First-principles data

1. AlMn2Si (I4/mmm): r2SCAN largest atomic moment 2.98 μB, size of the spin polarisation at Fermi level 0.0 %
2. CoRh3C (Pm-3m): r2SCAN largest atomic moment 2.51 μB, magnetisation 0.00 T, size of the spin polarisation at Fermi level 0.0 %, lead of parallel spins over the best other order -73 meV per magnetic atom
3. Ru2CrSi (Fm-3m): r2SCAN largest atomic moment 2.24 μB, magnetisation 0.00 T, lead of parallel spins over the best other order -71 meV per magnetic atom
4. CuThCl6 (C2): r2SCAN largest atomic moment 0.59 μB, magnetisation 0.00 T, lead of parallel spins over the best other order -1 meV per magnetic atom
5. CuKF4 (C2/m): r2SCAN largest atomic moment 1.23 μB, magnetisation 0.27 T
6. B2 NiMn (Pm-3m): r2SCAN largest atomic moment 3.78 μB, magnetisation 2.25 T, size of the spin polarisation at Fermi level 39 %, lead of parallel spins over the best other order 125 meV per magnetic atom
7. FeCuTlKS3 (P2/c): r2SCAN largest atomic moment 3.14 μB, magnetisation 0.00 T, lead of parallel spins over the best other order -557 meV per magnetic atom
8. Ir2Mn6N (P4/mmm): r2SCAN (remark: the magnetic order is undecided) largest atomic moment 3.69 μB, magnetisation 0.00 T, size of the spin polarisation at Fermi level 0.0 %, lead of parallel spins over the best other order -317.7 meV per magnetic atom
9. Ni8Co9Th2 (R-3m): r2SCAN largest atomic moment 1.87 μB, magnetisation 0.85 T, size of the spin polarisation at Fermi level 58 %, lead of parallel spins over the best other order 171 meV per magnetic atom
10. Ni3Te (I4/mmm): r²SCAN+rVV10 (remark: the magnetic order is undecided) largest atomic moment 1.05 μB, magnetisation 0.00 T, size of the spin polarisation at Fermi level 0.0 %, lead of parallel spins over the best other order -1.9 meV per magnetic atom
11. FeSrGe (P2_1/m): r2SCAN largest atomic moment 2.82 μB, magnetisation 0.00 T, size of the spin polarisation at Fermi level 0.0 %, lead of parallel spins over the best other order -76 meV per magnetic atom
12. Ni2BO6C (P-1): r2SCAN largest atomic moment 1.53 μB, magnetisation 0.41 T, size of the spin polarisation at Fermi level 100 %, lead of parallel spins over the best other order 5 meV per magnetic atom
13. CoVF9 (P1): r²SCAN+U largest atomic moment 3.21 μB, magnetisation 0.00 T, lead of parallel spins over the best other order -1 meV per magnetic atom
14. Mn3Ca4O7 (C2/m): r²SCAN+U largest atomic moment 4.25 μB, magnetisation 0.00 T, lead of parallel spins over the best other order -22 meV per magnetic atom
15. TiLaGe (P4/nmm): r²SCAN+rVV10 largest atomic moment 0.77 μB, magnetisation 0.07 T, size of the spin polarisation at Fermi level 16 %, lead of parallel spins over the best other order 39 meV per magnetic atom
16. MoLi2O3 (C2/m): r²SCAN+U largest atomic moment 1.04 μB, magnetisation 0.00 T, lead of parallel spins over the best other order -35 meV per magnetic atom
17. Co3KO4 (Pmn2_1): r²SCAN+U largest atomic moment 2.76 μB, magnetisation 0.22 T, lead of parallel spins over the best other order -87.7 meV per magnetic atom
18. Ni4MnTh (F-43m): r2SCAN largest atomic moment 4.12 μB, magnetisation 0.70 T, size of the spin polarisation at Fermi level 37 %, lead of parallel spins over the best other order 85 meV per magnetic atom
19. ZrAgNa2O4 (C2/m): r2SCAN (remark: the magnetic order is undecided) largest atomic moment 0.43 μB, magnetisation 0.12 T, lead of parallel spins over the best other order 0.0 meV per magnetic atom
20. MnPb2TeO6 (Fm-3m): r²SCAN+U largest atomic moment 4.16 μB, magnetisation 0.00 T, lead of parallel spins over the best other order -40 meV per magnetic atom
21. PaCo2Ga2 (I4/mmm): r2SCAN largest atomic moment 1.15 μB, magnetisation 0.00 T, size of the spin polarisation at Fermi level 0.0 %
22. rokühnite (FeCl2·2H2O): r²SCAN+rVV10 largest atomic moment 3.38 μB, magnetisation 0.00 T, lead of parallel spins over the best other order -4 meV per magnetic atom [lab value: saturation moment per atom = 0.4722 μB (in a saturating field, 4 K, static-field magnetization)]
23. MnLiCl3 (P6_322): r²SCAN+U largest atomic moment 4.51 μB, magnetisation 0.00 T, lead of parallel spins over the best other order -22.5 meV per magnetic atom
24. CuMn2KSb2 (I4_1md): r2SCAN largest atomic moment 4.22 μB, magnetisation 0.00 T, lead of parallel spins over the best other order -292 meV per magnetic atom